First-principles data

crystal & space group & case & theory & remark & result & measured \\
\hline
chromium(II) bromide (CrBr$_{2}$) & P$\bar{3}$m1 & - & PET-OMat-S (machine-learned potential) & doubtful: it includes the strain energy of another functional's geometry & structural energy difference relative to the P42/mnm form 21.65 meV atom⁻¹ & - \\
Ba2TaRuO6 & P4/mmm & - & MACE-MPA-0 (machine-learned potential) & - & min. optical phonon freq. at Γ (imag. as negative) 87.08 1/cm & - \\
Li$_{2}$SnPbI$_{6}$ & P4/m & - & PET-OMAD-S (machine-learned potential) & - & min. optical phonon freq. at Γ (imag. as negative) -191.0 1/cm & - \\
hexagonal tungsten disilicide & P6$_{2}$22 & under biaxial strain of -2% in the (11$\bar{2}$0) plane & PET-MAD-S 1.6 (machine-learned potential) & - & average volume per atom 13 Å3/atom & unstrained WSi2 (I4/mmm): volume = 13.48 Å³/atom (diffraction) \\
BeGeSb$_{2}$ & R3m & - & GGA-PBEsol & - & computed electronic band gap 0.0 eV & - \\
Mn4Al11 & P-1 & +1.2% biaxial strain in the (100) plane & PET-OMat-S (machine-learned potential) & - & average volume per atom 14 Å3/atom & unstrained Mn4Al11 (P-1): volume = 14.45 Å³/atom (diffraction) \\
ordered Hf$_{0.75}$Zr$_{0.25}$S$_{2}$ & C2/m & +3% strain applied along the [001] axis & LDA (VWN) & - & computed lowest direct bandgap 0.719 eV & - \\
HfTa$_{3}$Si$_{4}$ & Pmm2 & P = 5 GPa & GGA-PBE & - & average volume per atom 16 Å3/atom & - \\
ordered W$_{0.5}$Mo$_{0.5}$Co$_{3}$ & P4/mmm & - & GGA-PBEsol & - & DOS near E$_{F}$ (about ±0.2 eV) 0.810 states/eV per atom; electron spin polarization in an energy window around E$_{F}$ -11.05 %; maximum atom-resolved spin moment 0.278 μ_B & - \\
RuIr & R-3m & - & GGA-PBE & - & basal-plane resistivity scaling figure of merit (ρ$_{0λ}$) 3.861 10⁻¹⁶ Ω m²; ρλ figure of merit for c-axis transport 4.279 10⁻¹⁶ Ω m² & - \\
CoNiSn2 & Pmm2 & -1.2% uniaxial strain along [100] & GGA-PBE & - & magnetic moment 0.1 μ_B/atom & - \\
SnSi$_{4}$CGe$_{4}$ & Imm2 & - & MACE-MPA-0 (machine-learned potential) & - & formation enthalpy 0.2 eV/atom & - \\
ordered Ge$_{0.625}$Si$_{0.375}$ & Cm & under biaxial strain of +1% in the (001) plane & GLLB-SC & - & computed lowest direct bandgap 0.453 eV & - \\
CuPt-ordered In$_{0.5}$Ga$_{0.5}$Sb & - & - & GGA-PBEsol & - & formation enthalpy -0.1 eV/atom & - \\
ordered GaSe$_{0.75}$S$_{0.25}$ & R3m & - & PET-OMat-S+D3(BJ) (machine-learned potential) & - & elastic stiffness constant C$_{44}$ 9.00 GPa; Poisson's ratio ν$_{H}$ in the Hill approximation 0.252 & - \\
niobium phosphide (NbP) & I4$_{1}$md & - & PET-MAD-S 1.6+D3(BJ) (machine-learned potential) & - & min. optical phonon freq. at Γ (imag. as negative) 180.9 1/cm & - \\
LuHf$_{2}$Zr & Pmm2 & - & GGA-PBE & - & average volume per atom 24 Å3/atom & - \\
wurtzite gallium arsenide & - & - & GGA-PBEsol & - & formation enthalpy -0.3 eV/atom & GaAs (F-43m): formation enthalpy = -87.7 kJ/mol (298 K, tin solution calorimetry) \\
Ni$_{3}$GeSi & Cmcm & +3% shear, axes [001] and [100] & GGA-PBEsol & - & DOS near E$_{F}$ (about ±0.2 eV) 0.403 states/eV per atom; energy relative to the unstrained structure 3.746 meV atom⁻¹; shear stress τ 3.305 GPa & - \\
cubic perovskite barium titanate & - & - & r²SCAN & - & average electron effective mass 0.64 m_0 & BaTiO3 (phase not stated): electron mass = 10 m_e (smallest effective mass, slightly oxygen-deficient) \\
SiZr$_{2}$GeO$_{8}$ & P$\bar{4}$m2 & - & GGA-PBE & doubtful & hole effective mass (harmonic mean over directions) 3.202 m_0 & - \\
α-Sn & Fd-3m & - & PET-OMAD-S (machine-learned potential) & - & average volume per atom 35 Å3/atom & volume = 34.19 Å³/atom (diffraction) \\
zinc-blende GaP & F-43m & - & LDA & - & incompressibility 91 GPa & bulk modulus = 88 GPa (293 K) \\
zeta-Ta4C3 & R-3m & - & PBE+D3(BJ) & - & ρ 14.80 g/cm^3; average nearest-neighbor distance ⟨d$_{NN}$⟩ 2.186 Å; lattice parameter along the a axis 3.114 Å; c 30.46 Å; mean first-shell distance at the Ta site 2.202 Å & a = 3.116, c = 30 Å (laitakarite type) \\